First-principles data

Crystal, Space group, Case, Theory, Remark, Computed band gap Eg [eV], experimental value
Ga₅As₂Sb₃, "R3̄m, No. 166", -, HSE12, -, 0.0, -
HfSn₃S₃Se₅, "P3m1, No. 156", "+1.5% [112̄0] uniaxial strain, lateral dimensions fixed", SCAN, -, 0.7, -
Si₂Se₃O, "C2, No. 5", -, HSE06 hybrid DFT, -, 3.5, -
Rb₂Ga₂SiGe, "P6̄m2, No. 187", (0001)-plane biaxial strain: +3%, B1WC, -, 0.5, -
Pb₂AsI, "R3m, No. 160", in the unit cell of Ca₂AsI, HSE06 hybrid DFT, -, 0.0, -
Mg₂CaBN₃, "P6₃/mmc, No. 194", (0001)-plane biaxial strain: -1.5%, HSE06 hybrid DFT, -, 0.9, -
Al₄N₂PSb, "Pm, No. 6", "+1.5% [001] uniaxial strain, lateral dimensions fixed", HSE06 hybrid DFT, -, 0.0, -
K₂PbSTe, "P2₁/m, No. 11", -, HISS+SOC, -, 1.6, -
MgHfIrIn, F-43m, -, DFT-LDA, -, 0.7, -
MgZnC2N4, R-3m, 2 + 2 superlattice, HSE06 hybrid DFT, -, 3.9, -
indium gallium nitride InGa₃N₄, "Pmm2, No. 25", at 4 GPa, HSEsol, -, 2.1, "In0.25Ga0.75N (alloy, wurtzite, P63mc): band gap 2.71 eV (film, spectroscopic ellipsometry)"
In₃AlSbAs₃, "Pmm2, No. 25", -, HSE06 hybrid DFT, -, 0.7, -
YZrAu2Ge2, P3m1, -, r2SCAN meta-GGA, doubtful: it relaxed to a cell whose proportions differ from the given one's by over 8%, 0.0, -
RbGaGeBr₆, "P312, No. 149", -, HSE06 hybrid DFT, -, 2.9, -
MgGe2, R-3m, -, HSE06 hybrid DFT, -, 0.0, -
AlBN₂, "Cm, No. 8", (010)-plane biaxial strain: +1%, rev-vdW-DF2, -, 2.1, -
Sc-Pt-Zn compound ScPtZn, "I4mm, No. 107", -, HISS, -, 0.0, -
zirconium niobium molybdenum nitride ZrNbMo₂N₄, "Pmm2, No. 25", -, HSE06 hybrid DFT, -, 0.0, -
CaRh3InGe, P-6m2, -, optB88-vdW, -, 0.0, -
Ti2Pt, I4/mmm, -, MVS, -, 0.0, -
barium zirconium sulfide BaZrS₃, "Cmmm, No. 65", -, r2SCAN meta-GGA, -, 0.9, "BaZrS3 (distorted perovskite, Pnma): band gap 1.85 eV (ceramic, optical measurement)"
scandium indium oxide Sc₇InO₁₂, "Pm, No. 6", -, GW (G₀W₀@r²SCAN), -, 4.5, -
GeIn₄STe₆, "P3̄m1, No. 164", in the unit cell of GeSc₄STe₆, HISS+SOC, -, 0.0, -
akimotoite (MgSiO₃), "R3̄, No. 148", "+1.5% [11̄00] uniaxial strain, lateral dimensions fixed", HSE06 hybrid DFT, -, 7.9, "unstrained MgSiO3 (enstatite, Pbca): band gap 8.8 eV (300 K, normal-incidence specular reflectance)"
Pd-Al compound Pd₈Al, "I4/mmm, No. 139", -, PBEsol+DMFT, -, 0.0, -
Re-Rh compound ReRh₂, "Immm, No. 71", -, HSE06 hybrid DFT, -, 0.0, -
Zr₈Se₃S, "Imm2, No. 44", -, HSEsol, -, 0.0, -
Eu2CuZn, R3m, -, r²SCAN+D3(BJ), -, 0.0, -
magnesium gallium oxide MgGa₂O₄, "Cmcm, No. 63", -, r²SCAN0, -, 5.9, -
Nb2Fe, P-3m1, on the lattice of Nb2Ru, DFT (PBEsol), -, 0.0, -
manganese cobalt germanide Mn₃Co₄Ge, "I4/mmm, No. 139", -, HSE06 hybrid DFT, -, 0.0, -
KYSSe, R3m, -, GW (G₀W₀@r²SCAN), -, 3.6, -